{"formula": "VSn2Pt2S10", "sg": "P-3m1", "xc": "HSE06+D3(BJ)", "maximum local spin moment [μB]": 1.181}
{"formula": "PbFCl-type NdSF", "xc": "M08-HX", "maximum local spin moment [μB]": 4.074, "median ħω of optical transitions [eV]": 9.821}
{"formula": "cubic sodium actinium iron oxide NaAc2FeO6", "sg": "Fm-3m, No. 225", "xc": "BEEF-vdW", "remark": "not the ground state", "maximum local spin moment [μB]": 2.404}
{"formula": "rhombohedral Mn6Te5S", "sg": "R3, No. 146", "xc": "r2SCAN+rVV10", "maximum local spin moment [μB]": 4.425}
{"formula": "cubic C4H12Br4FeP", "sg": "F-43m, No. 216", "case": "(001) in-plane biaxial strain of +2%, no out-of-plane cell relaxation", "xc": "DFT-LDA", "maximum local spin moment [μB]": 3.575}
{"formula": "MnFeO2F2", "sg": "Pmc21", "xc": "PBE+U", "maximum local spin moment [μB]": 4.290}
{"formula": "tetragonal potassium manganese fluoride KMnF3", "sg": "I4/mcm, No. 140", "case": "uniaxial [001] strain of +3%, laterally clamped", "xc": "GGA-PBEsol", "remark": "not the ground state", "maximum local spin moment [μB]": 4.567, "magnetocrystalline anisotropy energy (positive for an easy axis) [meV atom⁻¹]": -0.002, "magnetocrystalline anisotropy energy density (positive for an easy axis) [MJ/m³]": -0.027, "element-resolved orbital moment for the most magnetic element [μB]": 0.000, "E_strained − E_unstrained [meV atom⁻¹]": 3.775, "uniaxial stress (tension positive) [GPa]": 3.234, "measured": "unstrained KMnF3 (Pnma): ordered moment 4.8 μB (for Mn, 10 K, neutron powder diffraction)"}
{"formula": "trigonal titanium vanadium hafnium sulfide TiVHf2S8", "sg": "P-3m1, No. 164", "xc": "PBEsol+SOC", "maximum local spin moment [μB]": 1.112, "magnitude of the largest atomic orbital magnetic moment [μB]": 0.012}
{"formula": "tetragonal ErSb2O4Cl", "sg": "P4/mmm, No. 123", "xc": "BLYP+U", "maximum local spin moment [μB]": 2.801}
{"formula": "orthorhombic cesium lithium iron sulfide CsLiFeS2", "sg": "Cmme, No. 67", "case": "parallel magnetic moments", "xc": "WC", "maximum local spin moment [μB]": 3.129}
{"formula": "tetragonal Tb2O2Se", "sg": "I4/mmm, No. 139", "xc": "PBE0", "maximum local spin moment [μB]": 5.889, "measured": "Tb2O2Se (P-3m1): ordered moment 6.5 μB (for Tb, 1.5 K)"}
{"formula": "CdCoF5", "sg": "Immm", "case": "spins ferromagnetic", "xc": "r²SCAN", "maximum local spin moment [μB]": 3.264}
{"formula": "trigonal potassium nickel gallium fluoride KNiGaF6", "sg": "P312, No. 149", "case": "↑↑↓", "xc": "GGA-PBEsol", "maximum local spin moment [μB]": 1.668, "ΔE with respect to the FM-start solution [meV per Ni atom]": -0.620}
{"formula": "RbCrSnSe4", "sg": "P1", "case": "P1 order with 56% unlike pairs", "xc": "r²SCAN", "maximum local spin moment [μB]": 3.144, "energy relative to the ordered Pm structure [meV atom⁻¹]": -8.742}
{"formula": "tetragonal Ag2FeCuP2O8", "sg": "P-4, No. 81", "case": "uniaxial [001] strain of +3%, laterally clamped", "xc": "GGA-PBEsol", "maximum local spin moment [μB]": 3.552, "E_strained − E_unstrained [meV atom⁻¹]": 1.335, "uniaxial stress (tension positive) [GPa]": 1.071}
{"formula": "LaFeO3", "sg": "R-3c", "case": "spins up-up-down-down", "xc": "PBEsol+U", "maximum local spin moment [μB]": 3.865, "measured": "LaFeO3 (Pnma): ordered moment 4.65 μB (for Fe, 43 K, neutron powder diffraction)"}